* BiPd5Mn (P4/mmm), parallel magnetic moments: LDA (VWN) magnetic moment 0.63 μB per atom
* Mn3VRh4 (Im-3m): HISS magnetic moment 1.94 μB per atom
* Mn3Si2Te6 (P-31c): HSE06 (remark: not the ground state) magnetic moment 1.36 μB per atom
* CeHI2 (P63/mmc): rev-vdW-DF2 magnetic moment 0.25 μB per atom
* Al2Mn (P4/mmm), parallel magnetic moments: AM05+SOC (remark: doubtful) magnetic moment 0.33 μB per atom
* D019 Co3W, ferromagnetic order: GGA-PBEsol magnetic moment 0.19 μB per atom
* Co2MnMg (R-3m), using the MgMnRh2 cell parameters: HSEsol magnetic moment 0.84 μB per atom
* Mn3CdSe2Te2 (R3m), at a pressure of 0.5 GPa: HISS (remark: not the ground state) magnetic moment 1.88 μB per atom
* Ca4RuO6 (R-3c), -0.8% uniaxial strain along [0001]: GGA-PBEsol magnetic moment 0.18 μB per atom
* HfTi2CrC4 (C2/m): SOGGA magnetic moment 0.17 μB per atom
* Pt4CoFe (P21/m): HSE06 magnetic moment 1.18 μB per atom
* NiCo2Ru2 (I4mm): MGGAC (remark: doubtful) magnetic moment 1.00 μB per atom
* MnGeCl4 (C2/m): r²SCAN-L magnetic moment 0.83 μB per atom
* MnB2 (P6/mmm): vdW-DF-cx+SOC magnetic moment 0.00 μB per atom; vs measured: saturation moment per atom 0.0833 μB (AlB2 type, bulk magnetic measurements)
* CoFeTiSi (P4222): GGA-PBEsol magnetic moment 0.22 μB per atom; vs measured: CoFeTiSi (F-43m): saturation moment per atom 0.3108 μB (magnetometry)
* PdCo (P3m1): GGA-PBEsol magnetic moment 1.02 μB per atom; vs measured: PdCo (alloy, Fm-3m): saturation moment per atom 1.165 μB (magnetic induction)
* CsKReBr6 (F-43m): LDA+U (remark: not the ground state) magnetic moment 0.33 μB per atom
* TaMnIr2 (Pmmm): r²SCAN (remark: not the ground state) magnetic moment 0.11 μB per atom
* In3Ag12Fe (P4/mmm): GGA-PBEsol magnetic moment 0.18 μB per atom
* PbCo2Mn (Fm-3m), uniaxial ε_[001] = +1.5%, ε_⊥ = 0: PBEsol+SOC magnetic moment 1.27 μB per atom
* Mn4Fe2GeSi (P-4m2): PBEsol+SOC (remark: doubtful) magnetic moment 0.51 μB per atom
* PtCo2 (Cmcm), -2.4% uniaxial strain parallel to [100]: r²SCAN+rVV10 magnetic moment 1.39 μB per atom
* PtMn5 (Cmmm), [001], [100] shear strain component = +3.38%: HSE06 magnetic moment 0.00 μB per atom
* CrPdSe4 (P2/m), ferromagnetic (010) sheets with alternating magnetization: HSE06 magnetic moment 0.00 μB per atom